## orthorhombic Co2 Fe3 (Fmmm), +2% biaxial strain parallel to (100), zero out-of-plane strain
PBEsol results
net spin moment: 2.18 μB per atom

## cubic lanthanum cobalt oxide, at a pressure of 2.5 GPa
PBEsol results
remark: doubtful
net spin moment: 0.31 μB per atom
experiment: LaCoO3 (phase not stated): saturation moment per atom = 0.14 μB (epitaxial film under tensile strain)

## MgMnOTe (Pm)
PBE results
net spin moment: 0.05 μB per atom

## MnB2 (P6/mmm)
r2SCAN results
remark: not the ground state
net spin moment: 0.69 μB per atom
experiment: saturation moment per atom = 0.0633 μB (AlB2 type)

## Co2P (Fm-3m), on the lattice of Ir2P
LDA results
net spin moment: 0.00 μB per atom

## tetragonal Ba2 O6 Ru1 Zr1 (P4/mmm)
r2SCAN results
net spin moment: 0.22 μB per atom

## NiCl2 (nickel dichloride), two-dimensional crystal
LDA results
net spin moment: 0.67 μB per atom

## hexagonal Al1 B3 Mn2 V2 (P6_3/mmc)
PBE results
net spin moment: 0.39 μB per atom

## MnNiZn2 (P4/mmm)
LDA results
net spin moment: 0.62 μB per atom

## monoclinic Fe1 Pt3 (C2/m)
PBEsol results
remark: not the ground state
net spin moment: 0.93 μB per atom
experiment: Fe0.25Pt0.75 (alloy, Fm-3m): saturation moment per atom = 0.94 μB (4.2 K, magnetization)

## Ni (Fm-3m)
PBE results
net spin moment: 0.63 μB per atom
experiment: saturation moment per atom = 0.606 μB (fcc, 0 K)

## monoclinic Fe1 Mn1 O2 (C2/m)
LDA results
net spin moment: 0.00 μB per atom

## monoclinic Hf1 O4 V1 (Pc), -2% (001) biaxial strain
PBEsol results
net spin moment: 0.17 μB per atom

## CoFe (Pm-3m), +3% uniaxial strain along [111]
WC results
net spin moment: 2.26 μB per atom
experiment: unstrained CoFe (Pm-3m): saturation moment per atom = 2.42 μB (ordered alloy)

## tetragonal Fe1 Mn1 Ni5 Pd1 (P4/mmm), -1.5% (001) biaxial strain
LDA results
net spin moment: 1.13 μB per atom

## hexagonal Re1 Se1 Te1 (P-6m2)
PBE+D3(BJ) results
net spin moment: 0.10 μB per atom

## tetragonal Cd1 Co1 O2 (P4/mmm)
SCAN results
remark: not the ground state
net spin moment: 0.75 μB per atom

## FeCo9 (Amm2), -3% uniaxial strain along [010]
r2SCAN results
net spin moment: 1.84 μB per atom

## monoclinic Li1 Mn2 Na1 Se4 (Pm)
PBE results
net spin moment: 1.00 μB per atom

## orthorhombic Ag1 Co2 Cu1 Nb2 (Pmma), [100]–[010] shear strain: +4.5%
r2SCAN+rVV10 results
net spin moment: 0.68 μB per atom

## VZr (Pm-3m)
PBEsol results
remark: not the ground state
net spin moment: 0.96 μB per atom

## hexagonal Co1 Cu1 (P-6m2)
WC results
net spin moment: 0.84 μB per atom

## tetragonal Pb2FeTaO6 (lead ferrotantalate) (P4/mmm), -2% (100) biaxial strain
PBE results
net spin moment: 0.40 μB per atom

## monoclinic Co1 Cu1 Ni2 (P2/m), -2.4% uniaxial strain parallel to [010]
PBE results
net spin moment: 0.68 μB per atom

## monoclinic Li1 Mn3 Na1 O6 (C2)
PBE+U results
net spin moment: 0.45 μB per atom

## rhombohedral Au1 O2 V1 (R-3m)
rVV10 results
net spin moment: 0.25 μB per atom

## cubic Ga1 Ge1 V6 (Pm-3), +2% (001) biaxial strain
PBE results
net spin moment: 0.00 μB per atom

## Pd3Co3Si2Ge (Pm)
LDA results
net spin moment: 0.16 μB per atom

## orthorhombic Fe2 Mn1 Pd4 Pt5 (Pmm2)
WC results
net spin moment: 1.08 μB per atom

## tetragonal O6 Ru1 Sr2 Ti1 (I4/m), +1.6% (001) biaxial strain
PBE results
net spin moment: 0.20 μB per atom

## rhombohedral Co1 Fe6 Pt1 (R-3m)
PBEsol results
net spin moment: 2.26 μB per atom

## trigonal Au2 Mn3 Pt1 Sb3 (P3m1)
LDA (VWN) results
net spin moment: 1.51 μB per atom